Simulation summary

Cs3Fe4(PO4)4 (P-4) / r2SCAN (remark: the magnetic order is undecided) / magnetic moment per atom 0.63 Bohr magnetons per atom
VF₂ (vanadium(II) fluoride) (I4₁/amd, no. 141) / r2SCAN / magnetic moment per atom 0.00 Bohr magnetons per atom
M'-lutetium tantalate / G₀W₀@r2SCAN / difference between the direct and fundamental band gaps (G0W0 from r2SCAN) 0.36 eV
SrIr₃Si₂ (strontium iridium silicide) (P6/mmm, no. 191) / r2SCAN / magnetic moment per atom 0.00 Bohr magnetons per atom
K₂HgSe₄ (potassium mercury selenide) (I4̄2d, no. 122) / r2SCAN / magnetic moment per atom 0.00 Bohr magnetons per atom
KH₂AsO₄ (potassium dihydrogen arsenate) (Fdd2, no. 43) / r2SCAN / magnetic moment per atom 0.00 Bohr magnetons per atom
orthorhombic potassium niobate / r2SCAN / volume per atom 13.0 Å3/atom [experimental value: volume 12.94 Å³/atom (diffraction)]
Li5Ni2F12 (R3) / r2SCAN+U / maximum local moment m_max 2.23 Bohr magnetons / saturation magnetization 0.19 T